zinc iron oxide (Zn3FeO4) [Pca2_1]
functional: r²SCAN+U
atomic volume: 12.0 Å³ per atom

CaMgCoSnS4 [P3m1]
functional: r²SCAN
atomic volume: 22.1 Å³ per atom

lead titanium oxide (PbTiO2) [P2_1/c], no spin
functional: r²SCAN+U+rVV10
atomic volume: 15.6 Å³ per atom

Y2NF3 [P42/mcm]
functional: r²SCAN
atomic volume: 14.0 Å³ per atom

Zr-V-Al compound Zr2VAl3 [P6_3/mmc]
functional: r²SCAN
atomic volume: 17.9 Å³ per atom

yttrium bismuth iridium selenide (YBiIrSe5) [Pmn2_1]
functional: r²SCAN+rVV10
atomic volume: 24.9 Å³ per atom

wurtzite cuprous hydride
functional: r²SCAN
atomic volume: 7.9 Å³ per atom
experiment: volume = 8.36 Å³/atom (diffraction)

indium ruthenium oxide (In2RuO6) [Pbcn]
functional: r²SCAN
atomic volume: 12.0 Å³ per atom

lithium cobalt oxide (Li2CoO2) [P-3m1]
functional: HSE
atomic volume: 8.5 Å³ per atom

U-Ir-Ga compound U2Ir3Ga [Pbcm]
functional: r²SCAN
atomic volume: 17.6 Å³ per atom

cobalt aluminum boride (CoAlB) [Cmcm]
functional: r²SCAN
atomic volume: 10.1 Å³ per atom

barium lanthanum tantalum oxide (BaLaTaO5) [P2_1/c]
functional: r²SCAN
atomic volume: 15.3 Å³ per atom

Zr3B2P8O24F10 [P-1]
functional: r²SCAN+rVV10
atomic volume: 12.6 Å³ per atom

SrHfSe3 (strontium hafnium selenide) [Cmcm]
functional: r²SCAN+rVV10
atomic volume: 25.4 Å³ per atom

Zr-Ir-Sn compound Zr2IrSn [P4/mmm]
functional: r²SCAN
atomic volume: 19.8 Å³ per atom

BaV3NS4 [P1]
functional: r²SCAN
atomic volume: 18.2 Å³ per atom

Ti2O3 [I41/amd]
functional: r²SCAN+U
atomic volume: 10.8 Å³ per atom
experiment: Ti2O3 (R-3c): volume = 10.53 Å³/atom (diffraction)

Li3AlF6 (lithium aluminum hexafluoride) [P-3c1]
functional: r²SCAN0
atomic volume: 9.2 Å³ per atom

potassium neodymium antimonide (K3Nd2Sb3) [C2/m]
functional: r²SCAN+rVV10
atomic volume: 38.0 Å³ per atom

Na2Mn2GeO5 [Pnma]
functional: r²SCAN
atomic volume: 13.0 Å³ per atom

V-Zn-Sn compound V6ZnSn [I4_1/amd]
functional: r²SCAN
atomic volume: 14.8 Å³ per atom

RuO3 (ruthenium(VI) oxide) [P2_1/c]
functional: HSE06+D3
atomic volume: 11.1 Å³ per atom

Zn2GeN2 [Pm]
functional: r²SCAN
atomic volume: 12.1 Å³ per atom

CuGaGeP3 [I-42d]
functional: r²SCAN+rVV10
atomic volume: 19.0 Å³ per atom